{"formula": "tetragonal lithium uranium oxide Li₄UO₅", "sg": "No. 87", "xc": "r²SCAN", "modulus of rigidity (G) [GPa]": 55, "Young's modulus E [GPa]": 137}
{"formula": "rhombohedral manganic sulfate", "sg": "No. 148", "xc": "r²SCAN", "volume [Å^3/atom]": 13}
{"formula": "orthorhombic indium monoselenide", "sg": "No. 45", "xc": "HSE06", "calculated direct gap Eg^dir [eV]": 1.71, "experiment": "InSe (hexagonal layered): smallest direct gap = 1.4 eV"}
{"formula": "Ti₆Ni₁₆Si₇ G-phase", "xc": "r²SCAN", "D_calc [g/cm³]": 6.94, "decomposition energy (negative if stable) [meV atom⁻¹]": -72, "cohesion energy [eV/atom]": 5.39, "total DOS at the Fermi energy [per eV per atom]": 0.58}
{"formula": "KCdAu3(CN)6", "sg": "P312", "xc": "r²SCANh", "net spin moment [Bohr magnetons per atom]": 0.0}
{"formula": "cubic PbZrO3", "sg": "Pm-3m", "xc": "HSE06", "calculated energy band gap [eV]": 3.5}
{"formula": "cubic BaBeSiO₄", "sg": "No. 216", "xc": "HSE06", "volume [Å^3/atom]": 14}
{"formula": "KLi6BiO6", "sg": "R-3m", "xc": "GGA-PBE", "D_calc [g/cm³]": 4.15, "decomposition energy (negative if stable) [meV atom⁻¹]": -57, "cohesion energy [eV/atom]": 3.96}
{"formula": "B2 TaRu", "sg": "Pm-3m", "xc": "r²SCAN", "volume [Å^3/atom]": 16, "experiment": "volume = 16.19 Å³/atom (diffraction)"}
{"formula": "tetragonal potassium magnesium chloride K₂MgCl₄", "sg": "No. 139", "xc": "r²SCAN+rVV10", "net spin moment [Bohr magnetons per atom]": 0.0}
{"formula": "cubic intermetallic SrLaAl₄", "sg": "No. 216", "xc": "r²SCAN", "D_calc [g/cm³]": 4.05, "decomposition energy (negative if stable) [meV atom⁻¹]": 19, "cohesion energy [eV/atom]": 3.75, "total DOS at the Fermi energy [per eV per atom]": 0.52}
{"formula": "tetragonal ruthenium vanadium oxide RuVO₄", "sg": "No. 109", "xc": "r²SCAN", "formation energy from the elements [eV/atom]": -1.9}
{"formula": "cubic Cs₂SiI₆", "sg": "No. 225", "xc": "r²SCAN+rVV10", "D_calc [g/cm³]": 4.78, "decomposition energy (negative if stable) [meV atom⁻¹]": 56, "cohesion energy [eV/atom]": 2.64}
{"formula": "rhombohedral barium molybdenum oxide Ba₃MoO₆", "sg": "No. 148", "xc": "r²SCAN", "formation energy from the elements [eV/atom]": -2.8}
{"formula": "Cu2O(SeO3)", "sg": "C2/m", "xc": "r²SCAN", "volume [Å^3/atom]": 15}
{"formula": "tetragonal Ba₃RuON₄", "sg": "No. 140", "xc": "r²SCAN", "formation energy from the elements [eV/atom]": -1.0}
{"formula": "orthorhombic RbNbB₂O₆", "sg": "No. 31", "xc": "r²SCAN", "modulus of rigidity (G) [GPa]": 27, "Young's modulus E [GPa]": 68}
{"formula": "cubic barium strontium fluoride Ba₂SrF₆", "sg": "No. 225", "xc": "r²SCAN+U", "D_calc [g/cm³]": 5.02, "decomposition energy (negative if stable) [meV atom⁻¹]": 456}
{"formula": "monoclinic Hg₃O₂Cl₂", "sg": "No. 14", "xc": "r²SCAN+rVV10", "compression modulus [GPa]": 68}
{"formula": "monoclinic iron molybdenum fluoride FeMoF₆", "sg": "No. 13", "xc": "r²SCAN+U", "weak magnetic polarization (μ0M) [mT]": 8.0}
{"formula": "orthorhombic manganese chromium bromide MnCrBr₆", "sg": "No. 43", "xc": "r²SCAN+U", "highest magnetic moment on any atom [μB]": 4.08, "saturation magnetization [T]": 0.36, "energy of the lowest non-ferromagnetic order relative to the ferromagnetic state [meV per magnetic atom]": 4}
{"formula": "rhombohedral barium manganese niobium oxide Ba₄Mn₃NbO₁₂", "sg": "No. 166", "xc": "r²SCAN", "formation energy from the elements [eV/atom]": -2.8}
{"formula": "elpasolite K₂NaScF₆", "xc": "GGA-PBE", "volume [Å^3/atom]": 16, "experiment": "volume = 15.20 Å³/atom (diffraction)"}
{"formula": "orthorhombic lithium sulfate", "sg": "No. 63", "xc": "r²SCAN", "volume [Å^3/atom]": 10, "experiment": "Li2SO4 (P21/c): volume = 11.70 Å³/atom (diffraction)"}
{"formula": "monoclinic NdO(OH)", "sg": "No. 4", "xc": "r²SCAN", "volume [Å^3/atom]": 13}
{"formula": "FeMoO5", "sg": "Cm", "xc": "r²SCAN", "highest magnetic moment on any atom [μB]": 2.63, "saturation magnetization [T]": 0.00, "energy of the lowest non-ferromagnetic order relative to the ferromagnetic state [meV per magnetic atom]": -11}
{"formula": "Ni3S4", "sg": "Fd-3m", "xc": "r²SCAN", "D_calc [g/cm³]": 4.84, "decomposition energy (negative if stable) [meV atom⁻¹]": -23, "cohesion energy [eV/atom]": 4.17, "total DOS at the Fermi energy [per eV per atom]": 0.41, "experiment": "density = 4.7 g/cm³"}
{"formula": "orthorhombic potassium rhodium sulfide K₂RhS₂", "sg": "No. 71", "xc": "r²SCAN", "net spin moment [Bohr magnetons per atom]": 0.0}
{"formula": "Ba2NiRhO6", "sg": "Fm-3m", "xc": "GGA-PBE", "highest magnetic moment on any atom [μB]": 1.64, "saturation magnetization [T]": 0.45, "abs((N_↑ − N_↓)/(N_↑ + N_↓)) at EF [%]": 86, "energy of the lowest non-ferromagnetic order relative to the ferromagnetic state [meV per magnetic atom]": 34}
{"formula": "monoclinic bismuth zinc titanate", "sg": "No. 6", "xc": "HSE06+D3", "formation energy from the elements [eV/atom]": -1.8}
{"formula": "tetragonal lithium manganese chromium selenide LiMnCrSe₂", "sg": "No. 115", "xc": "r²SCAN", "volume [Å^3/atom]": 21}
{"formula": "monoclinic thallium iron selenide TlFe₂Se₂", "sg": "No. 12", "xc": "r²SCAN", "D_calc [g/cm³]": 7.33, "cohesion energy [eV/atom]": 3.65}